DFT results

DFT-r2SCAN run on InTi4N3 (space group P6_3/mmc), O_{N} center (site 1 of 2), 4.17% O substitution finished: lattice constant a = 3.028 Å, lattice constant c = 23.84 Å, mean distance from the doped site to its 6 nearest neighbours = 2.201 Å, change in volume per atom = 0.158 %
DFT-r2SCAN run on Ga2ZnIr4Fe (space group P4/mmm) finished: lattice constant a = 4.260 Å, lattice constant c = 6.006 Å
DFT-r2SCAN run on Ga2PdRu (space group Fm-3m) finished: lattice constant a = 6.055 Å, density = 10.38 g/cm³, mean distance to the nearest neighbour = 2.622 Å, shortest distance between two atoms = 2.622 Å
DFT-HSE06 run on VZnSc2O6 (space group P1), N_{O} center (site 3 of 6), 1 out of 18 finished: lattice constant a = 5.260 Å, lattice constant b = 5.244 Å, lattice constant c = 5.557 Å, mean distance from the doped site to its 4 nearest neighbours = 2.064 Å, change in volume per atom = 1.007 %
DFT-r2SCAN run on Ag2YSi2 (space group I4/mmm) finished: lattice constant a = 4.138 Å, lattice constant c = 10.73 Å
DFT-r2SCAN run on GaIn2ScN4 (space group R3m), P_{N} center (next to 3 Ga and 3 In), 25% P substitution finished: lattice constant a = 3.326 Å, lattice constant c = 33.20 Å, mean distance from the doped site to its 6 nearest neighbours = 2.558 Å, change in volume per atom = 15.35 %
DFT-r2SCAN run on TaHf2ScC4 (space group P2/m) finished: lattice constant a = 5.601 Å, lattice constant b = 3.243 Å, lattice constant c = 5.625 Å
DFT-r2SCAN run on CsCl-type CoSi (space group Pm-3m), Nb substituting for Co, 1 in 16 finished: lattice constant a = 2.791 Å, mean distance from the doped site to its 8 nearest neighbours = 2.494 Å, change in volume per atom = 3.140 %
DFT-PBEsol run on Al4Ba (space group I4/mmm), In_{Al} center (5-fold site), -1.5% biaxial strain in the (001) plane, 1/20 doping finished: lattice constant a = 4.442 Å, lattice constant c = 11.44 Å, mean distance from the doped site to its 5 nearest neighbours = 2.773 Å, change in volume per atom = 0.633 %
DFT-r2SCAN run on η-Ta2N3 (space group Pnma) finished: lattice constant a = 8.189 Å, lattice constant b = 2.981 Å, lattice constant c = 8.149 Å, density = 13.49 g/cm³, mean distance to the nearest neighbour = 2.124 Å, mean distance from Ta to its 7 nearest neighbours = 2.170 Å [experiment: a = 8.18, b = 2.968, c = 8.147 Å (powder X-ray diffraction, on the paper's own axes)]
DFT-PBEsol run on Al2InNi4Y (space group C2/m) (remark: doubtful: the k-mesh, or the interpolation on it, may be too coarse) finished: lattice constant a = 7.064 Å, lattice constant b = 4.065 Å
DFT-r2SCAN run on AlMoHf6 (space group C2/m) finished: lattice constant a = 6.458 Å, lattice constant b = 6.458 Å, lattice constant c = 8.459 Å